Calculated properties

formula & symmetry & system & experimental value & method & remark & result \\
\hline
tetragonal YBiV2O8 (yttrium bismuth vanadium oxide) & I-4m2 & - & - & r2SCAN & - & shear modulus 45 GPa; Young's modulus 121 GPa \\
tetragonal ordered Hg0.25Zn3.75Ga0.5Al0.5S4Cl3(001) surface & P-4 & - & - & r²SCAN+rVV10 & - & semilocal ionisation energy 8.52 eV; semilocal electron affinity 6.37 eV \\
monoclinic Ag1 Mo1 O8 Te1 V1 & P2/c & - & - & r2SCAN & - & calculated band gap 1.96 eV \\
rhombohedral As1 Li1 O6 Te1 & R3 & - & - & r2SCAN & - & elongation of the equilibrium shape 1; share of the equilibrium shape on its main form of face 36 % \\
rhombohedral KSc2PaS4 (potassium scandium protactinium sulfide) & R-3m & (0001) slab & - & r2SCAN & - & work function 2.10 eV \\
tetragonal Ag2 Ge1 S4 Sr1 & I-42m & - & band gap 1.73 eV (tetragonal Ag2BaGeS4 type, powder, diffuse reflectance) & HSE06 & - & calculated band gap 1.37 eV \\
hexagonal LaFe3Si2 (lanthanum iron silicide) & P6_3/mmc & - & - & r2SCAN & - & magnetic moment 1.03 μB per atom \\
SnWO4 & Pnna & - & SnWO4 (phase not stated): formation enthalpy -2.009 eV/atom (298 K) & r²SCAN+rVV10 & - & formation energy -2.07 eV per atom \\
tetragonal lanthanum copper oxytelluride (LaCuOTe) & P4/nmm & (001) slab & - & r2SCAN & - & surface energy 0.67 J/m² \\
CaPtAs & I41md & - & - & r2SCAN & - & formation energy -1.16 eV per atom \\
orthorhombic Ti2MnAl intermetallic & Pmma & (102) slab, spin-restricted & - & r2SCAN & - & surface energy 2.28 J/m² \\
cubic Ir2FeAl intermetallic & Fm-3m & (110) slab & - & r2SCAN & - & surface energy 2.24 J/m² \\
orthorhombic TiNb2B4 (titanium niobium boride) & Immm & (010) slab & - & r2SCAN & - & surface energy 3.45 J/m² \\
monoclinic AlHfF7 (aluminum hafnium fluoride) & P2_1/c & - & - & r2SCAN & - & magnetic moment 0.00 μB per atom \\
cubic C31 Si33 & P-43m & neutral vacant silicon site (Va_{Si}), silicon-rich environment & - & r2SCAN & - & formation energy 0.79 eV \\
CoHPO3·H2O & Pca21 & - & volume 10.02 Å³/atom (diffraction) & r²SCAN+U+rVV10 & - & volume 9.8 Å³ per atom \\
orthorhombic Au1 Hg1 Ir1 Pt1 Zr2(001) surface & Amm2 & - & - & r2SCAN & - & surface energy 1.62 J/m² \\
Nb6PbTe & Cmcm & - & - & r2SCAN & - & density 8.39 g/cm³; energy above competing phases 72 meV/atom; cohesive energy 5.52 eV/atom; states at Fermi level 0.71 per eV per atom \\
tetragonal Pt4Cu5Zn intermetallic & P4/m & - & - & r2SCAN & - & bulk modulus 201 GPa \\
monoclinic WPt3 intermetallic & C2/m & - & - & r2SCAN & - & bulk modulus 299 GPa \\
tetragonal Zr2TaSi (zirconium tantalum silicide) & P4_2/n & (001) slab & - & r2SCAN & - & surface energy 1.95 J/m² \\
cubic Cs2TlBiSe3 (cesium thallium bismuth selenide) & P2_13 & - & - & r²SCAN+rVV10 & - & density 5.80 g/cm³; energy above competing phases 42 meV/atom; cohesive energy 2.97 eV/atom \\
monoclinic ordered Mg8.5Zn2.5GaSe12 & Pm & - & - & HSEsol & - & formation energy -1.18 eV per atom \\
orthorhombic In4 Mg1 N4 O1 & Pmn2_1 & - & - & r²SCAN+rVV10 & - & bulk modulus 135 GPa \\
Ag2Al4AsPS4 & Pmc21 & - & - & r2SCAN & - & magnetic moment 0.00 μB per atom \\
rhombohedral TmHfN2 (thulium hafnium nitride) & R-3m & - & - & r2SCAN & 4f moments left out & magnetic moment 0.00 μB per atom \\
tetragonal Ag1 F1 Se1 Sr1 & P4/nmm & - & - & r²SCAN+rVV10 & - & calculated band gap 1.56 eV \\
Nb2Ni3Si Laves phase & - & - & - & r2SCAN & - & shear modulus 119 GPa; Young's modulus 304 GPa \\
monoclinic ordered Rb0.25Na0.25Li1.5Si2O5 & C2/m & - & - & r²SCAN+rVV10 & - & volume 12.5 Å³ per atom \\
Cd2SnGeN4 & Pc & (010) surface & - & r²SCAN+rVV10 & - & surface energy 1.62 J/m² \\
tetragonal Bi1 I1 Mg4 Se2 & I-4 & substitutional lithium impurity at the magnesium site (Li_{Mg}) & - & the study of a defect (r²SCAN, against HSE06's band edges) & - & defect's formation energy in mid-gap, under the growth that favours it 1.00 eV \\
monoclinic Cd2Ga2Te5 (cadmium gallium telluride) & C2 & (001) slab & - & the study of adsorption in HSE06 (starting from r²SCAN+rVV10's structures) & - & adsorption energy of O by HSE06 1.83 eV; adsorption energy of S by HSE06 0.53 eV; adsorption energy of O less that of S by HSE06 1.30 eV \\